HSE06 run on GaZnInO4 (R3m), at 7.5 GPa finished: computed lowest direct band-gap energy E_dir = 3.181 eV [lab value: GaZnInO4 (R-3m) at ambient pressure: band gap 3.27 eV (powder, optical gap)]
r2SCAN+D3(BJ) run on monoclinic LiSbS₂ (C2/c, No. 15) finished: computed lowest direct band-gap energy E_dir = 0.513 eV
AM05 run on rock-salt NaBr (Fm3̄m, No. 225), under 8 GPa finished: computed lowest direct band-gap energy E_dir = 4.824 eV [lab value: NaBr (NaCl structure, Fm-3m) at ambient pressure: band gap 7.5 eV]
GGA-PBE run on orthorhombic GeSi₂ (Imm2, No. 44) finished: computed lowest direct band-gap energy E_dir = 1.045 eV
HSE06 run on tetragonal ordered AlAs₀.₅P₀.₅ (P4̄m2, No. 115), -1.5% uniaxial deformation along [110], cell otherwise fixed finished: computed lowest direct band-gap energy E_dir = 2.202 eV
r²SCAN run on matlockite-type CaFCl finished: computed lowest direct band-gap energy E_dir = 6.305 eV
HSE06 run on 2H-SnS2 (P-3m1) finished: computed lowest direct band-gap energy E_dir = 2.400 eV [lab value: smallest direct gap 2.88 eV (CdI2 type, single crystal, forbidden direct transitions, optical absorption)]
HSE06@PBE run on orthorhombic PbMgF₄ (Pmn2₁, No. 31) finished: computed lowest direct band-gap energy E_dir = 6.068 eV
WC run on monoclinic Y₂Cl₃ (C2/m, No. 12), biaxially strained by +3.6% in the (001) plane finished: computed lowest direct band-gap energy E_dir = 0.811 eV [lab value: Y2Cl3 (C2/m): optical gap 1.14 eV (at room temperature, from optical reflectance, on a pressed powder)]
GGA-PBEsol run on rhombohedral MgAl₂SnO₆ (R32, No. 155), under 12 GPa finished: computed lowest direct band-gap energy E_dir = 1.755 eV
HSE06@PBE run on BiInSe₃, nanosheet, under an in-plane biaxial strain of +0.8% finished: computed lowest direct band-gap energy E_dir = 1.900 eV
GW (G0W0 from PBE) run on cassiterite (SnO₂) finished: computed lowest direct band-gap energy E_dir = 2.769 eV [lab value: band gap 3.8 eV (rutile, powder, UV-vis-NIR diffuse reflectance)]
LDA run on tetragonal CaTiO3 (I4/mcm), +2.25% uniaxial strain along [100] finished: computed lowest direct band-gap energy E_dir = 2.160 eV [lab value: unstrained CaTiO3 (orthorhombic perovskite, Pnma): smallest direct gap 3.5 eV (Gamma-Gamma, approximate)]
HSE06@PBE run on rhombohedral double perovskite Ba₂BiTaO₆, biaxially strained by -1% in the (0001) plane finished: computed lowest direct band-gap energy E_dir = 3.733 eV [lab value: Ba2BiTaO6 (R-3): band gap 3.2 eV (film, 40 nm, optical absorption)]
GGA-PBEsol run on monoclinic ordered Mg₀.₅Zn₀.₅O (C2/m, No. 12), biaxially strained by +3% in the (001) plane finished: computed lowest direct band-gap energy E_dir = 1.996 eV [lab value: Mg0.5Zn0.5O (alloy, P63mc): band gap 4.5 eV (film)]
GW (G0W0 from PBE) run on monoclinic MgYGaSnN₄ (Pm, No. 6) finished: computed lowest direct band-gap energy E_dir = 1.716 eV
HSE06@PBE run on NaAgClBr (R3m) finished: computed lowest direct band-gap energy E_dir = 3.636 eV
HSE06@PBE run on tetragonal HfGeSi₂O₈ (I4̄m2, No. 119) finished: computed lowest direct band-gap energy E_dir = 2.865 eV
HSE06 run on PtS2, sheet, on the lattice of PtSe2 finished: computed lowest direct band-gap energy E_dir = 2.224 eV
AM05 run on tetragonal MgIn₂Te₄ (I4̄, No. 82), cell parameters taken from CdIn₂Te₄ finished: computed lowest direct band-gap energy E_dir = 1.164 eV
HSE06@PBE run on trigonal Ba₃SrNb₂O₉ (P3̄m1, No. 164) finished: computed lowest direct band-gap energy E_dir = 4.859 eV
B3LYP run on Al3GaSb4 (P-43m) finished: computed lowest direct band-gap energy E_dir = 1.739 eV
HSE06 run on tetragonal ordered BaZr₀.₅Ti₀.₅O₃ (P4/mmm, No. 123), applied [001]–[100] shear of +2.25% finished: computed lowest direct band-gap energy E_dir = 3.786 eV
GW (G0W0 from PBE) run on tetragonal SiS2 (I-42d) finished: computed lowest direct band-gap energy E_dir = 4.732 eV